Calculated properties

| crystal | case | method | average volume per atom [A^3/atom] | measured |
|---|---|---|---|---|
| Nowotny–Juza LiZnN | -0.5% uniaxial deformation along [111] | SCAN | 9.6 | unstrained LiZnN (F-43m): volume 9.67 Å³/atom (diffraction) |